compound & symmetry & case & theory & remark & volume [Å³ per atom] & observed \\
\hline
Al3 In1 O6 & R3, No. 146 & - & SevenNet-0 (machine-learned potential) & - & 10 & - \\
Na6S5O & P31m & -1.5% biaxial strain in the (0001) plane & r²SCAN & - & 20 & - \\
Al1 N2 Sc1 & R$\bar{3}$m, No. 166 & - & r²SCAN & - & 10 & - \\
wolframite-type ScTaO$_{4}$ & - & biaxially strained by -0.8% in the (100) plane & GGA-PBEsol & - & 11 & - \\
Cu2 Na2 Se1 Te1 & P4mm, No. 99 & - & PET-OMAD-S (machine-learned potential) & - & 20 & - \\
Li1 Sb2 & Cmcm, No. 63 & biaxially strained by +1.5% in the (100) plane & GGA-PBEsol & - & 24 & - \\
fcc Fe & Fm-3m & - & GGA-PBE & not the ground state & 11 & volume 11.58 Å³/atom (diffraction) \\
rock-salt TlBr & Fm$\bar{3}$m, No. 225 & - & r²SCAN & - & 37 & TlBr (Pm-3m): volume 31.52 Å³/atom (diffraction) \\
Cu1 O1 Tl1 & Cmcm, No. 63 & - & SevenNet-0 (machine-learned potential) & doubtful: it relaxed to a cell whose proportions differ from the given one's by over 8% & 20 & - \\
C1 Hf1 N2 Zr2 & C2, No. 5 & under uniaxial strain of +3.6% in the [010] direction & PET-OMat-S (machine-learned potential) & - & 13 & - \\
Al3 In1 N4 & P6$_{3}$mc, No. 186 & biaxially strained by +3% in the (0001) plane & GGA-PBEsol & - & 12 & - \\
B2 N1 P1 & Cm, No. 8 & under uniaxial strain of -2.4% in the [001] direction & PBE+D3 & - & 10 & - \\